Simulation summary

ilmenite CdSnO3 in R-3 (+2.4% biaxial strain in the (10-10) plane) was studied in DFT-r2SCAN, where its static dielectric constant κ equals 13.
Within DFT-r2SCAN, SiN2 in Pa-3, #205 (+1.5% [110] uniaxial strain) is found to have a static dielectric constant κ of 11.
Rb2HfBr6 in I4/m was studied in DFT-r2SCAN, where its static dielectric constant κ equals 8.
AgCu3Ba2O4 in C2/m, #12 was studied in DFT-r2SCAN, where its static dielectric constant κ equals 15.
Sr2LuSbO6 in C2/m (on the lattice of Sr2LuBiO6) was studied in DFT-PBEsol, where its static dielectric constant κ equals 28. In experiments on unstrained Sr2LuSbO6 (cubic), the static permittivity is 11.3 (at 1 MHz).
BaPbF4 in P4/mmm was studied in SG4, where its static dielectric constant κ equals 40.
Within DFT-r2SCAN, gamma-Y2Si2O7 in P21/c is found to have a static dielectric constant κ of 9.
Within DFT-PBEsol, FrGaS2 in C2/c is found to have a static dielectric constant κ of 9.
SnIn4O8 in C2/m, #12 was studied in DFT-PBEsol (remark: doubtful), where its static dielectric constant κ equals 11.
Within DFT-PBEsol, tetragonal MoBaO4 (under biaxial strain of +0.75% in the (001) plane) is found to have a static dielectric constant κ of 10. Experiment gives unstrained MoBaO4 (I41/a) a static permittivity of 8.6 (polycrystal, microwave dielectric measurement).
Cs3InP2 in Ibam was studied in DFT-PBEsol (remark: doubtful), where its static dielectric constant κ equals 14.
Within BLYP+D3(BJ), ordered AlSe0.5S0.5 in P2/m, #10 is found to have a static dielectric constant κ of 8.
Within DFT-PBEsol, HgNa2SiS3Se in Cm, #8 is found to have a static dielectric constant κ of 11.
MgGeP2O8 in C2/m, #12 (+1% [001] uniaxial strain) was studied in DFT-r2SCAN, where its static dielectric constant κ equals 9.
Na2LaBiTeS3 in Pm was studied in DFT-PBEsol, where its static dielectric constant κ equals 25.
Zn2HgBeS4 in R3m, #160 (+1.5% [1-100] uniaxial strain) was studied in DFT-r2SCAN, where its static dielectric constant κ equals 11.
ZnBa2F6 in P-3m1, #164 (-0.75% [0001] uniaxial strain) was studied in DFT-PBEsol, where its static dielectric constant κ equals 16.
Within r²SCAN+D3(BJ)-ATM, Hf3Ge3N8 in R-3m, #166 is found to have a static dielectric constant κ of 24.
Within DFT-r2SCAN, CsC in P-62m, #189 is found to have a static dielectric constant κ of 10.
TiCs2Cl4Br2 in C2/m, #12 (cell parameters taken from Cs2HfCl4Br2) was studied in DFT-PBEsol, where its static dielectric constant κ equals 10.
Within DFT-PBEsol, GaAlCu2O4 in P-6m2, #187 (superlattice, 2/2 stacking) is found to have a static dielectric constant κ of 10.
Within DFT-r2SCAN, InAlCdSeTe3 in P1, #1 is found to have a static dielectric constant κ of 10.
Zn3CdSeTe3 in Amm2, #38 ((010) plane strained biaxially by +1%, remaining dimensions unchanged) was studied in DFT-PBEsol (remark: doubtful), where its static dielectric constant κ equals 12.
ZrAg3NaSe4 in P-43m, #215 was studied in DFT-r2SCAN, where its static dielectric constant κ equals 7.